compound	space group	case	measured	theory	remark	result
Cl1 O1 Ti1	Pmmn, #59	-	bulk modulus 31 GPa (orthorhombic layered oxyhalide, ambient-pressure phase, 300 K, synchrotron x-ray powder diffraction)	vdW-DF3-opt2, Reuss's bound, as under hydrostatic pressure	-	bulk modulus B 30 GPa
B15 Na1	Imma, #74	geometry optimized with HSE06	-	r²SCAN with spin-orbit coupling	-	computed band gap 0.0 eV
pyrite FeS2	Pa-3, #205	-	bulk modulus 143 GPa (pyrite, 298 K, DAC XRD compression)	revPBE+D3	-	bulk modulus B 176 GPa
Cd1 Cu3 O12 Ti4	Im-3, #204	-	-	r²SCAN+D4, with HSE06's ε∞	-	static dielectric constant 173
Li2Mo2O5(SeO3)2	Pmn21	-	-	revPBE+D3	-	lattice parameter a 8.301 Å; lattice constant b 16.709 Å; unit cell dimension c 19.274 Å
Ga1 N1 Ti2	P6_3/mmc, #194	-	-	vdW-DF2	-	orientation-averaged shear modulus G 91.3 GPa; E (polycrystalline average) 223 GPa; Poisson's ratio (polycrystalline average) 0.222; elastic stiffness c11 251 GPa; elastic stiffness c12 65.5 GPa; elastic stiffness c13 84.1 GPa
Li1 O8 W2 Yb1	P2/c, #13	-	-	r²SCAN0	-	μ_spin(Yb) 0.99 Bohr magnetons
L21 Pd2HfGa	-	-	-	BLYP	-	E_f -0.6 eV/atom
orthorhombic BaI2	-	-	formation enthalpy -144.5 kcal/mol (298 K)	GGA-PBE	-	E_f -1.8 eV/atom
body-centered cubic Rb	-	-	volume 87.10 Å³/atom (5 K, diffraction)	PBE+D3	-	cell volume per atom 86 Å^3/atom
I2 O6 Pd1	Pbca, #61	at the r2SCAN+rVV10 geometry	-	G0W0 from HSE06	-	computed direct gap Eg^dir 3.72 eV
RbCaF3	Pm-3m	-	bulk modulus 50.33 GPa (perovskite, 298 K, adiabatic, ultrasonic pulse)	vdW-DF3-opt2	-	bulk modulus B 54 GPa
Cs3Nb2AsSe11	Cc	-	-	r²SCAN+D4	-	lattice parameter a 15.359 Å; lattice constant b 13.923 Å; unit cell dimension c 10.282 Å; interaxial angle β 98.14 deg
Fe2 O4 Yb1	R-3m, #166	-	-	r²SCAN	-	μ_spin(Yb) 0.73 Bohr magnetons; μ_spin(Fe) 3.58 Bohr magnetons; μ_spin(O) 0.16 Bohr magnetons
ulexite (NaCaB5O6(OH)6·5H2O)	-	-	-	GGA-PBEsol	-	lattice parameter a 6.549 Å; lattice constant b 8.636 Å; unit cell dimension c 12.671 Å; unit-cell parameter α 104.72 deg; interaxial angle β 90.61 deg; γ 108.24 deg
zincblende MnS	-	-	volume 21.95 Å³/atom (diffraction)	OFR2	-	cell volume per atom 20 Å^3/atom
Ba1 Cu1 F1 Se1	P4/nmm, #129	-	band gap 3.0 eV (optical measurement)	vdW-DF-cx	-	computed band gap 1.4 eV
hcp Sc	P6_3/mmc, #194	-	volume 24.97 Å³/atom (diffraction)	r²SCAN	-	cell volume per atom 25 Å^3/atom
PbCuAsS3	Pmn21	-	static permittivity 40 (seligmannite, 295 K, at 2 GHz)	r²SCAN	-	static dielectric constant 18
orthorhombic perovskite SrZrO3	Pnma, #62	-	-	RPBE	-	computed direct gap Eg^dir 3.71 eV
alpha-Gd	-	-	a = 3.64, c = 5.78 Å (hexagonal)	vdW-DF2	-	lattice parameter a 3.697 Å; unit cell dimension c 5.901 Å
mullite-type Bi2Fe4O9	-	-	a = 7.94, b = 8.44, c = 6.01 Å (diffraction, on the paper's own axes)	BLYP	-	lattice parameter a 8.180 Å; lattice constant b 8.692 Å; unit cell dimension c 6.144 Å
Ce3 Ga3 Ge2 O10 S3	P-62c, #190	-	-	HSE06	-	μ_spin(Ce) 0.94 Bohr magnetons
rocksalt CaTe	-	at the r2SCAN+rVV10 geometry	-	evGW0	-	computed direct gap Eg^dir 4.65 eV
Cd6 Yb1	I23, #197	-	-	HSE06, corrected for spin-orbit coupling	-	E_f -0.2 eV/atom
CdGeP2 chalcopyrite	-	-	volume 22.15 Å³/atom (diffraction)	optB88-vdW	-	cell volume per atom 23 Å^3/atom
tetragonal BiOI	P4/nmm	-	-	r²SCAN+D3	the highest polar mode's	TO phonon frequency at Γ 449 cm-1
rock-salt VN	Fm-3m	-	-	r²SCAN+D4	in its own antiferromagnetic order	net spin moment 0.0 μ_B/atom
monoclinic NiP2	C2/c	-	optical gap 0.73 eV (298 K)	HSEsol	-	computed band gap 1.1 eV
B2 RhGa	-	-	a = 3.01 Å (CsCl type)	revPBE+D3	-	lattice parameter a 2.987 Å
CoP2	P21/c	-	a = 5.55, b = 5.54, c = 5.61 Å (powder, on the paper's own axes)	revPBE	-	lattice parameter a 5.564 Å; lattice constant b 5.568 Å; unit cell dimension c 5.637 Å; interaxial angle β 114.32 deg
O4 W1 Zn1	P2/c, #13	-	a = 4.698, b = 5.722, c = 4.928 Å (powder XRD, on the paper's own axes)	r²SCAN+rVV10	-	lattice parameter a 4.656 Å; lattice constant b 5.697 Å; unit cell dimension c 4.902 Å; interaxial angle β 90.47 deg